1. W5Ag (Cmmm), -2% biaxial strain in the (001) plane: PBEsol theoretical band gap 0.0 eV
2. body-centered cubic vanadium: HSE12s+SOC theoretical band gap 0.0 eV; vs experiment: band gap 0 eV (a metal, no gap)
3. orthorhombic tridymite (silica) (C2221, orthorhombic), +2% equibiaxial strain in (100): HSE06 theoretical band gap 7.2 eV; vs experiment: unstrained SiO2 (phase not stated): band gap 8.95 eV
4. BeCdGeOS3 (P1, triclinic), +2% equibiaxial strain in (010): HLE17 theoretical band gap 2.4 eV
5. Al2In2NP3 (Cm): PBEsol theoretical band gap 0.0 eV
6. spinel zinc gallate (Fd-3m, cubic), -0.5% strain applied along the [111] axis: OFR2 theoretical band gap 2.6 eV
7. rock-salt strontium oxide (Fm-3m, cubic), -1.2% equibiaxial strain in (110): HSE06 theoretical band gap 4.7 eV; vs experiment: unstrained SrO (Fm-3m): band gap 6.0 eV
8. Ca2FP (Pmmn, orthorhombic), +2% equibiaxial strain in (001): evGW0@r²SCAN theoretical band gap 2.8 eV
9. AgCuGe2N2O2 (Pm, monoclinic): HSE06 theoretical band gap 2.2 eV
10. H6Mg2Sr (P-31m, trigonal), -1.5% equibiaxial strain in (11-20): HISS theoretical band gap 4.5 eV
11. Cd2Mg2SSe2Te (P1, triclinic): mBEEF theoretical band gap 2.3 eV
12. CsIrTe2 (P63/mmc, hexagonal): SCAN theoretical band gap 1.1 eV
13. β-divanadium hydride (C2/m, monoclinic): N12 theoretical band gap 0.0 eV; vs experiment: VH0.5 (alloy): band gap 0 eV (a metal, no gap)
14. PtRh5 (Cmmm, orthorhombic): PBEsol+SOC theoretical band gap 0.0 eV
15. NbNi4V3 (I4/mmm, tetragonal): optPBE-vdW theoretical band gap 0.0 eV
16. AlGa3O8Zn2 (R-3m, rhombohedral): PBEsol+D3(BJ) theoretical band gap 2.9 eV